CoPtSe4 in P2/m, no. 10, -3% strain applied along the [010] axis / rVV10 / softest optical mode frequency at q = 0 (negative if unstable): 107.8 cm-1
Al4AsSb3 in R3m / LDA (remark: doubtful: it includes the strain energy of another functional's geometry) / formation energy from the elements: -0.2 eV atom⁻¹
HgCN2 in P2_1/c, no. 14, under biaxial strain of +3% in the (010) plane / rVV10 / softest optical mode frequency at q = 0 (negative if unstable): 29.70 cm-1
Sc3CoRuNi in I4/mmm / r²SCAN / computed E_g: 0.0 eV
Hg3ZnS3Se in Pm / GGA-PBEsol / formation energy from the elements: -0.3 eV atom⁻¹
Ru2Pt in P-62m, no. 189, in the Ru2Ni lattice / HISS / computed E_g: 0.0 eV
Sr3NiO4 in R-3c, no. 167 / GGA-PBEsol / bulk modulus: 93 GPa
RbKPdBr4 in Pmmm, no. 47, applied [001]–[100] shear of +1.12% / GGA-PBEsol / softest optical mode frequency at q = 0 (negative if unstable): 49.44 cm-1
ScLiO2 in P6_3/mmc, no. 194 / r²SCAN / density: 2.793 g cm⁻³ / mean nearest-neighbour (NN) spacing: 1.854 Å / unit-cell parameter a: 3.194 Å / length of lattice vector c: 11.29 Å / mean distance between the lithium site and the 2 closest atoms: 1.764 Å
CdSc4P4S in R3m / GGA-PBEsol / mean atomic volume: 25 Å^3/atom
tetragonal SiS2, under biaxial strain of -0.8% in the (100) plane / r²SCAN / mean atomic volume: 22 Å^3/atom [expt.: unstrained SiS2 (I-42d): volume 21.34 Å³/atom (diffraction)]
Zr2SiAsTe2 in P-4m2, no. 115, (001) plane strained biaxially by +2.25%, remaining dimensions unchanged / HSE06+D3(BJ) / mean density of states in a window of roughly ±0.2 eV centred on E_F: 0.200 states/eV per atom / elastic strain energy: 15.98 meV/atom / average in-plane stress (tensile positive): 5.089 GPa
LaMn2AlGaC in P4mm, no. 99 / GGA-PBEsol / mean atomic volume: 15 Å^3/atom
CaVZnF6 in P312, +2.4% biaxial strain in the (0001) plane / MACE-MPA-0 (machine-learned potential) / mean atomic volume: 14 Å^3/atom
rock-salt GaN in Fm-3m, no. 225, under biaxial strain of +4.5% in the (110) plane / GGA-PBEsol / softest optical mode frequency at q = 0 (negative if unstable): -153.1 cm-1
ordered In0.2Al0.8Sb0.8As0.2 in R3m, no. 160 / HSE / softest optical mode frequency at q = 0 (negative if unstable): 33.32 cm-1